crystal, space group, system, theory, remark, result, expt.
Cs2N2F, No. 12, -, DFT (PBEsol), -, optical reflectivity at a wavelength of 589 nm 5.738 %; real part of the complex refractive index at 589 nm 1.626; k (589 nm) 0.067; real part of the complex refractive index at 193 nm 1.818; k (193 nm) 0.026, -
ScPt5In2, I4/mmm, +1.5% biaxial strain in the (001) plane, r2SCAN meta-GGA, -, volume 16.9 Å^3/atom, -
C3H9ClSn, No. 11, -, r2SCAN+D3(BJ), -, calculated band gap 5.19 eV, -
CuSrAs, No. 109, -, HSE06 hybrid DFT, doubtful, calculated Eg^dir 0.923 eV, -
V2CaSrO7, No. 5, -, r2SCAN+D3(BJ)-ATM, -, volume 15.3 Å^3/atom, -
Mg6NiGa2, P-62m, -, HSE06 hybrid DFT, -, lowest optical-branch frequency at the BZ center (negative for an imaginary mode) 65.71 cm-1, -
Sb7O5F11, No. 5, pressure: 2.5 GPa, HSE06 hybrid DFT, -, calculated band gap 4.87 eV, -
Sn3ZnPb2S6, No. 12, -, HSE06 hybrid DFT, doubtful, harmonic mean of the directional hole effective masses 0.178 m0, -
Sn2TiSe3Te3, P3m1, -, r2SCAN+rVV10, -, calculated band gap 0.00 eV, -
Co6Hf4Mg3Li, No. 6, -, PET-OMat-S (machine-learned potential), without LO-TO splitting, highest optical phonon frequency at Γ 421 cm-1, -
AuCa2O2Cl, No. 166, (0001)-plane biaxial strain: +1%, DFT (PBEsol), -, volume 18.8 Å^3/atom, -
Mg3BN3, No. 123, "ε_[001] = +0.5%, uniaxial", HSE06 hybrid DFT, -, calculated Eg^dir 1.624 eV; strain-induced change in total energy 0.202 meV atom⁻¹; stress along the uniaxial loading direction (positive for tension) 1.364 GPa, -
TaTiO4, No. 119, -, DFT-LDA, -, DOS within ~0.2 eV of EF 0.743 states/eV per atom; electron spin polarization in an energy window around EF 83.07 %; max. atomic spin moment ms 0.545 μB, -
Ge7Se6Te, C2/m, -, PET-OMat-S (machine-learned potential), -, lowest optical-branch frequency at the BZ center (negative for an imaginary mode) -103.0 cm-1, -
Hf2V2C3, No. 160, -, MACE-MPA-0 (machine-learned potential), -, compression modulus 219 GPa, -
C6H8Cl2N2Pt, No. 13, -, LAK, doubtful, harmonic mean of the directional hole effective masses 0.721 m0, -
beta-TaNO, -, -, SevenNet-0 (machine-learned potential), -, volume 10.9 Å^3/atom, volume = 10.66 Å³/atom (diffraction)
Mg3IrO6, R-3, "+2% biaxial strain in the (0001) plane, other dimensions held", OFR2, -, DOS within ~0.4 eV of EF 0.634 states/eV per atom, -
Fe2Co2Pd3, R3m, +2.4% biaxial strain in the (0001) plane, DFT (PBEsol), -, unit-cell edge length a 2.732 Å; c-axis length 42.47 Å; mass density 9.957 g/cm^3; average nearest-neighbor distance 2.463 Å; smallest first-neighbour distance of palladium 2.588 Å; longest Pd–neighbour distance in the first coordination sphere 2.796 Å, -
Hf7Co6, R-3m, -, r2SCAN meta-GGA, -, enthalpy of formation -0.17 eV atom⁻¹, -
CsKGe2Sb2, P3m1, on the lattice of CsKGe2As2, LAK, -, calculated Eg^dir 1.098 eV, -
AuCs2H5, No. 107, (001)-plane biaxial strain: -3%, MS2, -, harmonic mean of the directional hole effective masses 1.407 m0; strain-induced change in total energy 2.759 meV atom⁻¹; mean in-plane stress σ∥ (positive = tensile) -0.551 GPa, -
C5H11NO2, P21/c, at 6 GPa, r2SCAN+D3(BJ)-ATM, doubtful, effective mass of electrons 3.79 m0, -
Ge3SSe3Te2, No. 156, -, HSE06+D3(BJ), -, DOS within ~0.2 eV of EF 0.341 states/eV per atom, -